Calculated properties

WC predicts that MoPd (space group Pmma) has an average DOS within approximately ±0.2 eV of the Fermi level of 0.834 states/eV per atom and a mean magnitude of the group velocity on the Fermi surface of 3.574 10⁵ m/s.
In the lab, GeO2 (P42/mnm) shows a density of 6.24 g/cm³ (tetragonal) and a = 4.397, c = 2.862 Å (diffraction). DFT-PBEsol predicts that rutile germanium dioxide (space group P4$_2$/mnm) has a ρ of 6.144 g/cm3, a nearest-neighbor distance averaged over all atoms of 1.885 Å, an a of 4.426 Å, a c lattice constant of 2.887 Å and a mean distance d$_{avg}$ of the 6 nearest atoms from the Ge site of 1.896 Å.
DFT-r2SCAN gives monoclinic Ag$_3$CoCu$_6$Al$_2$ (space group Cm) a mean atomic volume of 13.4 Å³ per atom.
PBEsol+D3(BJ) predicts that trigonal S (sulfur) (space group P3$_2$21) (under 1.5 GPa) has a hole effective mass (harmonic mean over directions) of 1.435 m_e.
DFT-HSE06 gives Cs2TlCl5 (space group I4mm) (-1.5% uniaxial strain along [110]) an a of 7.891 Å, a c lattice constant of 9.910 Å, a ρ of 3.486 g/cm3, a nearest-neighbor distance averaged over all atoms of 2.796 Å, a minimum first-shell distance around Cl of 2.455 Å and a longest Cl bond length in the first coordination shell of 2.568 Å.
rev-vdW-DF2 gives Mn2NiO8 (space group P-3) (spins parallel) a computed electronic band gap of 0.24 eV.
SCAN0 gives cubic ReSTe (space group F-43m) a computed minimum direct band gap of 1.849 eV.
PET-OMat-S (machine-learned potential) predicts that tetragonal PdPt$_4$Ni$_3$ (space group I4/mmm) has a G$_{Hill}$ of 74.59 GPa, a Hill Young's modulus E$_H$ of 199.9 GPa, a stiffness matrix element C11 of 286.5 GPa, a stiffness matrix element C12 of 182.6 GPa, a stiffness matrix element C13 of 171.1 GPa and a stiffness matrix element C33 of 255.6 GPa.
When VSn2 (Fddd) is measured, the volume is 20.24 Å³/atom (diffraction). BEEF-vdW gives tetragonal VSn$_2$ (space group I4/mcm) a mean atomic volume of 20.7 Å³ per atom.
DFT-r2SCAN gives Ta2MoO8 (space group Cmm2) a mean atomic volume of 13.9 Å³ per atom.
DFT-HSE06 predicts that orthorhombic Al$_8$P$_5$As$_3$ (space group Amm2) has a v$_L$ (polycrystal) of 7.193 km/s, a v$_t$ (polycrystal) of 4.094 km/s and a Debye temperature Θ$_D$ from the average sound velocity of 488.1 K.
DFT-HSE06 gives monoclinic Mg$_4$WTe$_3$O$_{16}$ (space group C2) ((001) plane strained biaxially by -2%) a computed minimum direct band gap of 4.345 eV, a strain-induced change in total energy of 8.296 meV atom⁻¹ and an average of the two in-plane principal stresses (tension taken as positive) of -6.001 GPa.